DFT results

Within r2SCAN0, CsO12Se2Ta3 in P-3m1, no. 164 is found to have a calculated bandgap of 5.36 eV.
Within revTPSS, hexagonal close-packed Y is found to have a spin magnetic moment of Y of 0.00 Bohr magnetons.
B6Gd in Pm-3m, no. 221 (at the r²SCAN equilibrium geometry) was studied in HSE06, where its calculated bandgap equals 0.00 eV.
Within rev-vdW-DF2, C15 Co2Nb is found to have a cell length a of 6.689 Å. Measurements on it find a = 6.777 Å (MgCu2 type).
L12 Fe3Pt in Pm-3m was studied in r2SCAN+D3, where its ΔH_f equals -0.14 eV atom⁻¹.
CsErZnSe3 in Cmcm was studied in r2SCAN, where its cell volume per atom equals 30.0 Å³ per atom. As measured, it has a volume of 29.45 Å³/atom (153 K, diffraction).
Within HSE06, BiMg2O6V in Pnma, no. 62 is found to have a calculated bandgap of 4.70 eV.
tetragonal CsAuBr3 perovskite in I4/mmm was studied in rev-vdW-DF2, where its cell length a equals 7.718 Å and its unit cell dimension c equals 11.335 Å. Measurements on it find a = 7.759, c = 11.308 Å (tetragonal distorted perovskite, powder X-ray diffraction).
willemite (O4SiZn2) was studied in optB86b-vdW, where its cell volume per atom equals 12.6 Å³ per atom. When it is measured, the volume is 12.46 Å³/atom (diffraction).
Within r2SCAN, GaTi2 in P63/mmc, no. 194 is found to have a cell length a of 4.526 Å and a unit cell dimension c of 5.481 Å. When GaTi2 (P63/mmc) is measured, a = 4.51, c = 5.5 Å (Ni2In type, approximate composition, X-ray diffraction).
Cs2HfF6 in P-3m1 was studied in PBEsol, where its frequency of the highest optical mode at Γ with LO–TO splitting equals 572 cm^-1.
Within G0W0@r2SCAN, S3TaTl in Pnma, no. 62 (at the r²SCAN equilibrium geometry) is found to have a calculated E_g (direct) of 1.33 eV. In the lab, it shows an optical gap of 0.78 eV (at an unstated temperature).
BaGa4Se7 in Pc was studied in r2SCAN+rVV10, where its cell length a equals 7.648 Å, its length of lattice vector b equals 6.523 Å, its unit cell dimension c equals 14.711 Å and its lattice angle β equals 121.09 °. Measurements on BaGa4Se7 (Pc) find a = 7.625, b = 6.511, c = 14.702 Å (X-ray diffraction, on the paper's own axes).
CrB-type BNb was studied in r2SCAN+D3, where its cell length a equals 3.284 Å, its length of lattice vector b equals 8.707 Å and its unit cell dimension c equals 3.154 Å. When it is measured, a = 3.297, b = 8.722, c = 3.165 Å (on the paper's own axes).
Within revTPSS, B3Ca5FO9 in Cm, no. 8 is found to have a calculated bandgap of 4.45 eV.
LiClO4 in Pnma was studied in PBE, where its calculated E_g (direct) equals 5.76 eV.
Within PBE+D3, palmierite-type Ba3O8V2 is found to have a ΔH_f of -2.94 eV atom⁻¹.
Within BEEF-vdW, ZnCo2O4 in Fd-3m (remark: without LO-TO splitting) is found to have a highest Γ-point phonon frequency of 666 cm^-1. When ZnCo2O4 (spinel, Fd-3m) is measured, the highest zone-centre phonon is 686.31 cm⁻¹ (A1g, Raman-active modes only, cation-disordered electrodeposited film).
Within r2SCAN+rVV10, MnPt in P4/mmm is found to have a ΔH_f of -0.76 eV atom⁻¹.
Within r2SCAN+U, BaNd2CuO5 in P4/mbm (remark: 4f levels left out) is found to have a calculated bandgap of 2.03 eV.
Ba3Cr2O8 in R-3m, no. 166 was studied in PBE0 (remark: in its own antiferromagnetic order), where its magnetization M equals 0.00 μB/atom.
Within HSEsol, BrCuSe3 in Pmna, no. 53 is found to have an isotropic modulus of rigidity of 12.5 GPa, an effective isotropic Young modulus Y of 31.6 GPa, an isotropic Poisson ratio ν of 0.264, a C11 of 75.6 GPa, a C12 of 12.7 GPa and a C13 of 21.5 GPa.
Within MS2, Mn2O4Si in Pnma, no. 62 (remark: in its own antiferromagnetic order) is found to have a magnetization M of 0.00 μB/atom.
Tl6SeI4 in P4/mnc was studied in revPBE+D3, where its ΔH_f equals -0.58 eV atom⁻¹. When it is measured, the formation enthalpy is -609.7 kJ/mol (298 K, EMF).
Within r2SCAN, corrected for spin-orbit coupling, BiClCu3O8Se2 in Pmmn, no. 59 is found to have a ΔH_f of -0.90 eV atom⁻¹.
yttrium gallium garnet (Ga5O12Y3) was studied in PBE, where its cell volume per atom equals 11.9 Å³ per atom. Experiment gives it a volume of 11.55 Å³/atom (diffraction).
CaFeO6Si2 in C2/c, no. 15 was studied in AM05, where its B_0 equals 110 GPa. Experimentally, it has a bulk modulus of 120.4 GPa (Brillouin scattering).
Within revPBE, B1 AgF is found to have a cell volume per atom of 16.8 Å³ per atom. When AgF (Fm-3m) is measured, the volume is 14.89 Å³/atom (diffraction).
rock-salt BrRb in Fm-3m, no. 225 was studied in HSE06, where its TO phonon frequency at Γ equals 79.6 cm^-1. In the lab, BrRb (Fm-3m) shows a zone-centre TO phonon of 88 cm⁻¹ (infrared reflectivity oscillator fit).
Within r2SCAN+rVV10, B2Bi4O9 in P21/c, no. 14 is found to have a static ε_r of 36.5.
Within SCAN, D022 Al3Nb is found to have a ΔH_f of -0.47 eV atom⁻¹.
Within r2SCAN+D4, Co3O4 in Fd-3m is found to have a spin magnetic moment of Co of 2.33 Bohr magnetons. Experimentally, it has an ordered moment of 3.4 μB (spinel, for Co, neutron diffraction).